According to r²SCAN, Ca3MgCu2 [P4/mmm] ((100) biaxial strain, ε = +1%) has a lowest zone-center optical phonon frequency (negative if imaginary) of 68.15 1/cm.
According to HSE, Ti2V2NiZn [I-4m2] (remark: doubtful: the cell and its end members may not have kept one structure) has a mixing energy relative to Ti4NiZn and V4NiZn in the P4/mmm structure of 110.8 meV per atom.
At the r²SCAN level, In3BP4 [Amm2] shows a V/N of 21.9 A^3/atom.
At the PET-OMAD-S (machine-learned potential) level, Sr2Mg4BiSb3 [Amm2] shows a V/N of 28.8 A^3/atom.
According to r²SCAN, Al5P2As2Bi [R3m] ((0001) biaxial strain, ε = -1%) has a lowest zone-center optical phonon frequency (negative if imaginary) of 37.55 1/cm.
At the BEEF-vdW level, FeRuPt4 [Cmmm] shows a calculated energy gap of 0.00 eV.
In the lab, unstrained Ta2AlC (211 MAX phase, P63/mmc) shows a band gap of 0 eV (a metal, no gap). According to GGA-PBEsol, Ta2AlC [R3m] (same cell size and shape as V2AlC) has a calculated energy gap of 0.00 eV.
According to rev-vdW-DF2, Ta4SbC2As [P-6m2] has a V/N of 15.1 A^3/atom.
At the LDA level, CrB3 [R-3m] (same cell size and shape as ReB3) (remark: doubtful: the average over energy may be far from the value at the Fermi level itself, and can even change the other way) shows a mean density of states in a window of roughly ±0.2 eV centred on E_F of 0.387 states/eV per atom.
According to r²SCAN, NiCuTe [P4/nmm] has a formation energy of -0.05 eV per atom.
At the GGA-PBEsol level, Ga3B2P5 [Imm2] shows a longitudinal sound speed in the polycrystalline material of 7.332 km/s, a S-wave velocity of the polycrystalline material of 4.415 km/s and an elastic-constant Debye temperature T_D of 573.9 K.
At the GFN1-xTB (tight binding) level, B20 CoSi [P213] (+2.4% [110] uniaxial strain, lateral dimensions fixed) shows a lowest zone-center optical phonon frequency (negative if imaginary) of 155.8 1/cm.
At the MACE-MPA-0 (machine-learned potential) level, Sc2CoAg [P4/mmm] shows a V/N of 17.7 A^3/atom.
At the r²SCAN+D4 level, CaMgAsCl [R-3m] shows a V/N of 24.5 A^3/atom.
According to LDA, Rb2HgGeSe4 [I-42m] ((100) biaxial strain, ε = -1%) has a calculated minimum direct band gap of 1.587 eV.
At the HSE level, Hf2GaSb3 [P-4m2] (at p = 6 GPa) shows a mean density of states in a window of roughly ±0.2 eV centred on E_F of 0.259 states/eV per atom.
At the GGA-PBEsol level, TiAuGa [F-43m] shows a bulk modulus K of 134 GPa.
At the r²SCAN level, AgIn2PSe2 [I-4m2] shows a lowest zone-center optical phonon frequency (negative if imaginary) of 29.94 1/cm.
At the HSE12s level, Y2PdRh [P4/mmm] shows a calculated energy gap of 0.00 eV.
In the lab, KBe2BO3F2 (R32) shows a volume of 11.78 Å³/atom (diffraction). At the PET-MAD-S 1.6 (machine-learned potential) level, KBe2BO3F2 [R32] shows a V/N of 11.6 A^3/atom.
According to r²SCAN, Ba2TiNbO6 [Fm-3m] (at p = 4 GPa) has an a of 8.040 Å, a crystal density of 6.535 g/cm^3, an average nearest-neighbour interatomic distance of 2.172 Å, a min. Ti–1NN distance of 2.002 Å, a first-shell Ti bond distance (max.) of 2.002 Å and a dilatation ΔV/V of -2.097 %.
At the rVV10 level, Ta3W6NbNi2 [Immm] (remark: doubtful: it includes the strain energy of another functional's geometry) shows a formation energy of 0.09 eV per atom.
At the GGA-PBEsol level, ordered KSe0.25S0.75 [P3m1] shows an average electron effective mass of 0.57 m₀.
At the AM05 level, WV4C5 [P-6m2] (same cell size and shape as WMo4C5) shows a calculated energy gap of 0.00 eV.
At the SevenNet-l3i5 (machine-learned potential) level, Ag2InGaSe4 [I-42m] shows a V/N of 27.4 A^3/atom.
According to PET-OMat-S (machine-learned potential), CoNi7 [Fm-3m] has a formation energy of 0.01 eV per atom.
At the r²SCAN level, ordered BaLaAgSe0.5S2.5 [Cm] (same cell size and shape as Sr2La2Ag2SeS5) (remark: without LO-TO splitting) shows a highest-frequency Γ mode without LO–TO splitting of 298 1/cm.
At the LDA level, ScInS2 [R-3m] shows a calculated minimum direct band gap of 1.198 eV.
At the r²SCAN level, ordered Cs2CaMg0.5Zn0.5As2 [I-42m] shows a V/N of 33.2 A^3/atom.
At the GGA-PBEsol level, Na2TaBiO6 [R3] ((0001) biaxial strain, ε = -1.6%) shows a lowest zone-center optical phonon frequency (negative if imaginary) of 93.40 1/cm, a mean high-frequency relative permittivity of 5.799, an isotropically averaged refractive index n(λ → ∞) of 2.408 and a signed birefringence (n_ε − n_ω) of 0.072.
At the r²SCAN level, ordered Mg0.5Zn0.5Se0.5S0.5 [P1] ((001) biaxial strain, ε = -2.4%) shows a V/N of 21.6 A^3/atom.
At the GGA-PBEsol level, K3EuBi2S6 [C2/m] (remark: without LO-TO splitting) shows a highest-frequency Γ mode without LO–TO splitting of 239 1/cm.